karelianite (V2O3)
functional: rev-vdW-DF2
volume: 10 Å³ per atom
expt.: volume 9.86 Å³/atom (diffraction)

half-Heusler LiCdP [F-43m]
functional: MS2
volume: 19 Å³ per atom

B2 NiGa [Pm-3m]
functional: PBE+D3
volume: 12 Å³ per atom
expt.: volume 12.02 Å³/atom (diffraction)

In(OH)3 [R-3]
functional: rev-vdW-DF2
volume: 9 Å³ per atom

ferberite (FeWO4) [P2/c]
functional: r2SCAN+D4
volume: 11 Å³ per atom
expt.: volume 11.31 Å³/atom (diffraction)

NbPt3 [P21/m]
functional: HSE06
volume: 15 Å³ per atom
expt.: volume 15.35 Å³/atom (diffraction)

ilmenite NiTiO3
functional: BEEF-vdW
volume: 10 Å³ per atom
expt.: volume 10.08 Å³/atom (diffraction)

orthorhombic Ag2SO4 [Fddd]
functional: revTPSS
volume: 14 Å³ per atom
expt.: volume 13.40 Å³/atom (diffraction)

scacchite (MnCl2)
functional: PBE+D3
remark: D3 may have made this false
volume: 22 Å³ per atom

La3Se4 [I-43d]
functional: PBEsol
volume: 26 Å³ per atom
expt.: volume 26.56 Å³/atom (diffraction)

K2ZnSn2Se6 [P4/ncc]
functional: r2SCAN+D4
volume: 30 Å³ per atom
expt.: volume 29.55 Å³/atom (293 K, diffraction)

B2 ScRu [Pm-3m]
functional: BLYP
volume: 17 Å³ per atom
expt.: volume 16.43 Å³/atom (diffraction)

CaMg2Bi2 [P-3m1]
functional: MS2
volume: 30 Å³ per atom
expt.: volume 29.76 Å³/atom (diffraction)

alpha-CsCl [Pm-3m]
functional: PBE0
volume: 36 Å³ per atom
expt.: volume 34.84 Å³/atom (diffraction)

Ca2MgSi2O7 [P-421m]
functional: PBE+D3
volume: 13 Å³ per atom
expt.: volume 12.81 Å³/atom (297 K, diffraction)

olivine-type Tm2ZnS4
functional: HSEsol
volume: 23 Å³ per atom
expt.: volume 23.21 Å³/atom (diffraction)

Na2Ti6O13 [C2/m]
functional: vdW-DF3-opt2
volume: 12 Å³ per atom
expt.: volume 12.20 Å³/atom (diffraction)

hexagonal Fe2P
functional: BLYP
volume: 12 Å³ per atom
expt.: volume 10.77 Å³/atom (diffraction)

Si
functional: r2SCAN
volume: 20 Å³ per atom
expt.: volume 20.02 Å³/atom (diffraction)

Cd12Ge17B8O58 [P-4]
functional: revPBE
volume: 12 Å³ per atom
expt.: volume 11.02 Å³/atom (293 K, diffraction)

Tl2Te [C2/c]
functional: LDA
volume: 30 Å³ per atom
expt.: volume 32.68 Å³/atom (293 K, diffraction)

Pb2O3 [P21/c]
functional: revPBE
volume: 17 Å³ per atom
expt.: volume 15.28 Å³/atom (diffraction)

HfMo2 [Fd-3m]
functional: MACE-MPA-0 (a learned potential that was trained on PBE), at its own relaxed structure and not DFT's
volume: 18 Å³ per atom
expt.: volume 17.97 Å³/atom (diffraction)

cubic Laves phase LuAl2 [Fd-3m]
functional: vdW-DF-cx
volume: 19 Å³ per atom

EuCdGeSe4 [Ama2]
functional: HSE06+D3
volume: 26 Å³ per atom

Tl3TaS4 [I-43m]
functional: vdW-DF2
volume: 32 Å³ per atom
expt.: volume 28.20 Å³/atom (diffraction)

Pd2In3 [P-3m1]
functional: r2SCAN+D4
volume: 20 Å³ per atom

BaSrTi2O6 [Fm-3m]
functional: r2SCAN0
volume: 12 Å³ per atom

Pd2HfIn [Fm-3m]
functional: PET-MAD (a learned potential that was trained on r2SCAN), at its own relaxed structure and not DFT's
volume: 18 Å³ per atom

Sr2CuO2Br2 [I4/mmm]
functional: PBEsol
volume: 19 Å³ per atom
expt.: volume 19.50 Å³/atom (diffraction)

α-SrSiO3
functional: RPBE
volume: 16 Å³ per atom
expt.: volume 14.92 Å³/atom (293 K, diffraction)

YFe3 [R-3m]
functional: revPBE
volume: 16 Å³ per atom